Computed values

* LiMg5NbO8 (space group Immm): HSE06 hybrid DFT formation energy -2.7 eV/atom
* SrCa3SnSi (space group R-3m): HSE06 hybrid DFT formation energy -0.6 eV/atom
* Ra2ZrTaO6 (space group Fm-3m): r2SCAN meta-GGA shear modulus 98 GPa, Young's modulus 246 GPa
* Nb7V8SiO32 (space group P1): r2SCAN+U volume 11 Å³/atom
* NbMo3Co4Si4 (space group P1): r2SCAN meta-GGA (remark: the magnetic order is undecided) largest atomic moment 0.24 μB, magnetisation 0.00 T, size of the spin polarisation at Fermi level 0.00 %, lead of parallel spins over the best other order -1 meV per magnetic atom
* PdAu3 (space group I4/mmm): r2SCAN meta-GGA calculated band gap 0.0 eV
* Ru3Al (0001) (space group P6_3/mmc): r2SCAN meta-GGA work function 4.8 eV
* 6H-carborundum: r2SCAN meta-GGA electronic permittivity by r2SCAN 6.61; vs expt.: electronic permittivity = 6.52 (6H)
* lead sulphide (space group P-1): r2SCAN+rVV10 volume 27 Å³/atom; vs expt.: PbS (Fm-3m): volume = 25.98 Å³/atom (200 K, diffraction)
* Tl2GeO3 (space group P-1), carriers: electrons: HSE06 hybrid DFT least vertical distance from the electrons' band to the next, near its edge, in HSE06, up to 5 eV 0.53 eV
* Ru2HfSi (100) (space group Fm-3m): r2SCAN meta-GGA surface energy 2.7 J/m2
* CdZnSeS (space group P3m1): HSE06 hybrid DFT calculated least direct gap 2.24 eV, calculated band gap with spin-orbit coupling 2.14 eV; vs expt.: Cd0.5Zn0.5S0.5Se0.5 (wurtzite, P63mc): band gap = 2.45 eV (film, 300 K, optical transmission)